PdSiTe (space group F-43m); AM05 (remark: without LO-TO splitting); highest zone-center phonon: 172 cm-1
orthorhombic FeS₂, -0.75% biaxial strain in the (001) plane; r2SCAN (remark: without LO-TO splitting); highest zone-center phonon: 467 cm-1 [lab value: unstrained FeS2 (Pnnm): highest zone-centre phonon 455 cm⁻¹ (Raman scattering)]
LiSrCuF₆ (space group P312), +1.5% uniaxial strain along [1-100]; HSE06 (remark: without LO-TO splitting); highest zone-center phonon: 524 cm-1
WMoRu₅Rh (space group Amm2); SevenNet-0 (machine-learned potential) (remark: without LO-TO splitting); highest zone-center phonon: 213 cm-1
PtCuZn (space group I4mm); PBEsol (remark: without LO-TO splitting); highest zone-center phonon: 220 cm-1
CaZrSb (space group P4/nmm); PET-OMAD-S (machine-learned potential) (remark: without LO-TO splitting); highest zone-center phonon: 213 cm-1
LaBiCu₂O₂Te₂ (space group P4mm); r2SCAN (remark: without LO-TO splitting); highest zone-center phonon: 396 cm-1
Ruddlesden-Popper Sr₂TiO₄; r2SCAN (remark: without LO-TO splitting); highest zone-center phonon: 563 cm-1 [lab value: highest zone-centre phonon 578 cm⁻¹ (powder, Raman)]
OsRuSb₄ (space group P2/m); r2SCAN (remark: without LO-TO splitting); highest zone-center phonon: 236 cm-1
Mo₂GaC MAX phase (space group P6₃/mmc), +2% biaxial strain in the (0001) plane; LDA (remark: without LO-TO splitting); highest zone-center phonon: 618 cm-1
IO₂F (space group Cc), +2% biaxial strain in the (010) plane; rVV10 (remark: without LO-TO splitting); highest zone-center phonon: 819 cm-1
ScZrLiZn (space group P4mm); MACE-MPA-0 (machine-learned potential) (remark: doubtful: it relaxed to a cell whose proportions differ from the given one's by over 8%; without LO-TO splitting); highest zone-center phonon: 343 cm-1
GaBiSe (space group P2₁/m); rVV10 (remark: without LO-TO splitting); highest zone-center phonon: 232 cm-1
ordered Sb₂Se₂Te₀.₅S₀.₅ (space group P2/m); MACE-MPA-0+D3(BJ) (machine-learned potential) (remark: without LO-TO splitting); highest zone-center phonon: 207 cm-1
CuCNSe (space group P6₃mc), on the lattice of CuCNS; PBEsol (remark: without LO-TO splitting); highest zone-center phonon: 2256 cm-1
MgTe (space group R3̄m), +2% uniaxial strain along [11-20]; PET-OMat-S+D3(BJ) (machine-learned potential) (remark: without LO-TO splitting); highest zone-center phonon: 259 cm-1